| formula | space group | case | functional | result | measured |
|---|---|---|---|---|---|
| HgS (mercuric sulfide) | R3m, No. 160 | - | DFT-HSE06 | calculated energy band gap 0.44 eV | HgS (P3221): band gap = 2.0 eV |
| NbS | Cm | - | DFT-r2SCAN | near-Fermi-level density of states (DOS, window half-width ≈ 0.2 eV) 0.249 states/eV per atom; average Fermi velocity 2.331 10⁵ m/s | - |
| AgCd2InSe4 | Cm | - | DFT-PBEsol | incompressibility 49 GPa | - |
| K<sub>2</sub>PbSeTe | P2<sub>1</sub>/m, No. 11 | - | PET-OMat-S+D3(BJ) (machine-learned potential) | cell volume per atom 40.0 Å³/atom | - |
| Rb2PtO2 | Immm | - | DFT-PBEsol | formation energy per atom -1.03 eV/atom | - |
| SbSI (antimony sulfide iodide) | P3m1, No. 156 | - | HSE06+D3 | cell length a 4.025 angstrom; c 6.709 angstrom; density 4.952 g/cm^3; ⟨d<sub>NN</sub>⟩ 2.820 angstrom | SbSI (Pnma): density = 5.33 g/cm³ (308 K, X-ray) |
| ordered In<sub>0.5</sub>Al<sub>0.5</sub>P | P3m1, No. 156 | under uniaxial strain of -1.5% in the [0001] direction | DFT-r2SCAN | strain-induced change in total energy 2.436 meV/atom; uniaxial normal stress (compression negative) -2.248 GPa | - |
| Sc<sub>3</sub>NiGa<sub>3</sub>Ge<sub>2</sub> | P-62m, No. 189 | - | DFT-PBEsol | formation energy per atom -0.74 eV/atom | - |
| MgBeZn<sub>2</sub>Te<sub>4</sub> | R3m, No. 160 | - | DFT-r2SCAN | lowest Γ-point phonon frequency excluding acoustic modes (imaginary reported as negative) 34.28 cm⁻¹ | - |
| LaPdMnGe2 | I-4m2 | +1% biaxial strain in the (110) plane | SevenNet-0 (machine-learned potential) | cell volume per atom 19.6 Å³/atom | - |
| Cs<sub>3</sub>AuBr<sub>2</sub> | I4/mmm, No. 139 | keeping the Cs<sub>3</sub>AuI<sub>2</sub> lattice | DFT-HSE06 | calculated energy band gap 3.40 eV | - |
| Mg<sub>3</sub>Ir<sub>2</sub>RhAl<sub>3</sub> | P-62m, No. 189 | - | HSE12s+SOC | calculated energy band gap 0.00 eV | - |